DyCuOSe [P4/nmm, no. 129], ε_biax = -1.5% in the (100) plane by DFT-PBEsol => magnetization M 1.25 μB/atom
indium gallium aluminum arsenide InGa4AlAs6 [Pmm2, no. 25] by DFT (r2SCAN) => electron effective mass 0.06 mₑ
Ti-Co-Al compound TiCo3Al2 [P4/mmm, no. 123] by DFT-PBEsol => bulk modulus B0 192 GPa
hexagonal C40 TiSi2, ε_biax = +2% in the (10-10) plane by HISS => calculated E_gap 0.00 eV; vs observed: unstrained TiSi2 (Fddd): band gap = 0 eV (a metal, no gap)
tungsten molybdenum oxide WMoO6, two-dimensional structure, biaxially strained in plane by -0.8% by DFT-PBEsol (remark: doubtful) => ionization potential 8.19 eV
C10H6Cl2N2O4 [P-1], +2% biaxial strain in the (001) plane by HSE06+D3(BJ) (remark: doubtful: the cell isn't fully relaxed) => calculated E_gap 2.46 eV
Sc-Mo-Al-In compound ScMo2AlIn3 [Cmmm, no. 65], Cmmm atomic arrangement with 25% mixed pairs by hybrid DFT (HSE06) (remark: doubtful: it includes the strain energy of another functional's geometry) => configurational energy (Fmm2 ordering taken as zero) -12.49 meV/atom
Al3Te2Se2 [C2/m] by hybrid DFT (HSE06) => volume per atom 23.4 A^3/atom
C36H32O4 [P-1, no. 2] by HSE06+D3(BJ) => calculated Eg^dir 4.293 eV
half-Heusler LiInGe by optB88-vdW => volume per atom 22.3 A^3/atom
NaAgBaFeV2O8 [P3m1, no. 156] by hybrid DFT (HSE06) => calculated Eg^dir 2.789 eV
C14H14N4O6 [P-1] by r2SCAN+D3(BJ) => volume per atom 8.7 A^3/atom; vs observed: volume = 9.08 Å³/atom (100 K, diffraction)
U-Ru-Ga compound URuGa5 [P4/mmm, no. 123], +2.4% [001] uniaxial strain by SOGGA => mean density of states in a window of roughly ±0.4 eV centred on EF 0.852 states/eV per atom, maximum spin magnetic moment on a single atom 1.758 μ_B
Zr-Sc-Pt-Pd compound Zr3ScPt4Pd8 [I4/mmm, no. 139] by PET-OMat-S (machine-learned potential) => lowest q = 0 optical phonon frequency ν_opt (minus sign if imaginary) 87.54 1/cm
In2AsP [Imma, no. 74] by vdW-DF3-opt2 (remark: doubtful: it includes the strain energy of another functional's geometry) => formation energy per atom -0.03 eV/atom
1T-VTe2 [P-3m1, no. 164] by rev-vdW-DF2 => mean density of states in a window of roughly ±0.2 eV centred on EF 0.741 states/eV per atom, Fermi velocity averaged over the Fermi surface 2.863 10⁵ m/s, near-EF spin polarization 6.47 %, maximum spin magnetic moment on a single atom 0.787 μ_B, atomic orbital magnetic moment (most magnetic element) -0.010 μ_B